r2SCAN+rVV10 gives K3MoO5 in I4/m a volume per atom of 18.9 A^3/atom.
r²SCAN predicts that tetragonal ScAsO4 in I4_1/a, No. 88 has a volume per atom of 10.3 A^3/atom.
r²SCAN gives RuSi2O6 in P42/mnm a volume per atom of 8.7 A^3/atom.
r²SCAN gives orthorhombic LaYIn4 in Amm2, No. 38 a volume per atom of 27.3 A^3/atom.
In experiments on SnF2 (P212121), the volume is 18.11 Å³/atom (diffraction). r2SCAN+rVV10 predicts that monoclinic SnF2 in C2/c, No. 15 (spin polarization neglected) has a volume per atom of 16.7 A^3/atom.
r2SCAN+rVV10 predicts that trigonal MoMnSb2 in P3m1, No. 156 has a volume per atom of 22.6 A^3/atom.
r2SCAN+rVV10 gives Mg3SnP2Se2 in Pmc21 a volume per atom of 25.4 A^3/atom.
r2SCAN+rVV10 gives orthorhombic Ru2P2S in Pnnm, No. 58 a volume per atom of 15.8 A^3/atom.
r2SCAN+rVV10 gives monoclinic YMoSe3 in C2/m, No. 12 a volume per atom of 23.6 A^3/atom.
r²SCAN gives HfAlC in P63mc a volume per atom of 13.7 A^3/atom.
r²SCAN predicts that trigonal RaOs2O6 in P-31m, No. 162 has a volume per atom of 15.8 A^3/atom.
r²SCAN gives rhombohedral SrCaSi2F12 in R-3m, No. 166 a volume per atom of 11.2 A^3/atom.
HSE06 gives tetragonal CrMoO4 in I4_1md, No. 109 a volume per atom of 10.5 A^3/atom.
r²SCAN predicts that tetragonal ZrFeCo4Al2 in I4_1/amd, No. 141 has a volume per atom of 12.6 A^3/atom.
r²SCAN gives monoclinic Mg2Fe13V8O32 in C2/m, No. 12 a volume per atom of 10.6 A^3/atom.
r²SCAN predicts that YFe2IrB2 in R-3m has a volume per atom of 12.2 A^3/atom.
r²SCAN gives Sr4O3 in R-3m a volume per atom of 21.2 A^3/atom.
r²SCAN gives monoclinic GeTcO4 in P2/c, No. 13 a volume per atom of 10.0 A^3/atom.
r²SCAN gives monoclinic CoPdS2 in C2, No. 5 a volume per atom of 18.1 A^3/atom.
r²SCAN predicts that monoclinic LaAu3C3 in C2/m, No. 12 has a volume per atom of 17.4 A^3/atom.
r²SCAN gives monoclinic Ta2Ru3 in P2/m, No. 10 a volume per atom of 15.4 A^3/atom.
As measured, MgBe2N2 (P-3m1) has a volume of 7.70 Å³/atom (diffraction). r²SCAN predicts that MgBe2N2 in P-3m1 has a volume per atom of 7.6 A^3/atom.
r²SCAN gives HfPtIn in F-43m a volume per atom of 21.5 A^3/atom.
r2SCAN+rVV10 predicts that Ta3Ir3Bi2 in Cm has a volume per atom of 20.4 A^3/atom.